Calculated properties

In2(BF4)F in Pnnm, orthorhombic by r2SCAN meta-GGA -> energy of formation -2.49 eV per atom
Y-Sc-Mg-Ga compound Y2ScMg2Ga in P4/mmm, tetragonal by r2SCAN meta-GGA -> energy of formation -0.28 eV per atom
Th2N2S in P-3m1, trigonal by HSE06 hybrid DFT -> energy of formation -2.16 eV per atom
LuAgS2 (lutetium silver sulfide) in I41/amd, tetragonal by HSE06 hybrid DFT -> energy of formation -1.45 eV per atom
BiGaTeO6 in P-31c by HSE06 hybrid DFT -> energy of formation -1.34 eV per atom
Sr3SnS4 (strontium tin sulfide) in Pm-3m, cubic by r2SCAN+rVV10 -> energy of formation -1.98 eV per atom
Rb2KScCl6 in Fm-3m by r2SCAN+rVV10 -> energy of formation -2.41 eV per atom
RbGdCl4 (rubidium gadolinium chloride) in P2/c, monoclinic by r2SCAN+rVV10 -> energy of formation -2.55 eV per atom
NaLaO2 (sodium lanthanum oxide) in Fd-3m, cubic by r2SCAN meta-GGA -> energy of formation -2.82 eV per atom
CdI2-type RhTe2 by r2SCAN meta-GGA -> energy of formation -0.43 eV per atom
Pb2HfTiO6 (lead hafnium titanium oxide) in I4mm, tetragonal by HSE06 hybrid DFT -> energy of formation -2.45 eV per atom
La2BeCO in I4mm, tetragonal by r2SCAN+rVV10 -> energy of formation -1.26 eV per atom
BaSrGe6 (barium strontium germanide) in P-6m2, hexagonal by r2SCAN meta-GGA -> energy of formation -0.34 eV per atom
CoAlV2O8 in Cm by r2SCAN meta-GGA -> energy of formation -2.42 eV per atom
NaLi2NbSe4 (sodium lithium niobium selenide) in C2/m, monoclinic by r2SCAN+rVV10 -> energy of formation -1.16 eV per atom
LiZn2ScO4 (lithium zinc scandium oxide) in R-3m, rhombohedral by HSE06 hybrid DFT -> energy of formation -2.29 eV per atom
Na2ZnSiSe4 in I-42m by r2SCAN meta-GGA -> energy of formation -0.94 eV per atom
Ba-Hg compound BaHg2 in Imma, orthorhombic by r2SCAN+rVV10 -> energy of formation -0.60 eV per atom
SmZn2Ge2 in I4/mmm by r2SCAN meta-GGA -> energy of formation -0.44 eV per atom
ThO2 (thorium oxide) in Fm-3m, cubic by r2SCAN+rVV10 -> energy of formation -4.25 eV per atom [measured: formation enthalpy = -1226 kJ/mol (298 K)]
HgO (mercury oxide) in P63mc, hexagonal by rev-vdW-DF2 -> energy of formation -0.24 eV per atom [measured: HgO (red, Pnma): formation enthalpy = -90.8 kJ/mol (298.15 K)]
Bi2HgS4 (bismuth mercury sulfide) in Fd-3m, cubic by r2SCAN meta-GGA -> energy of formation -0.33 eV per atom
MgGe2As2S2 in R-3m, rhombohedral by r2SCAN+rVV10 -> energy of formation -0.60 eV per atom
Na-Sn compound Na5Sn2 in R-3m, rhombohedral by r2SCAN meta-GGA -> energy of formation -0.24 eV per atom
Ba3SrTa2O9 in P-3m1 by r2SCAN+rVV10 -> energy of formation -3.34 eV per atom
K2Li3Sb (potassium lithium antimonide) in P-3m1, trigonal by r2SCAN meta-GGA -> energy of formation -0.44 eV per atom
HgSnP2Se6 in P21 by r2SCANh -> energy of formation -0.24 eV per atom
SrSbTe2 in P4/mmm, tetragonal by r2SCAN+rVV10 -> energy of formation -0.94 eV per atom
Sr-Sn compound SrSn3 in Pm-3m, cubic by r2SCAN meta-GGA -> energy of formation -0.37 eV per atom
Ir-Al compound Ir2Al3 in P-3m1, trigonal by r2SCAN meta-GGA -> energy of formation -0.86 eV per atom
Y2HgH2 in I4/mmm by r2SCAN meta-GGA -> energy of formation -0.75 eV per atom
CuBC4N4 in P-43m by r2SCAN meta-GGA -> energy of formation 0.21 eV per atom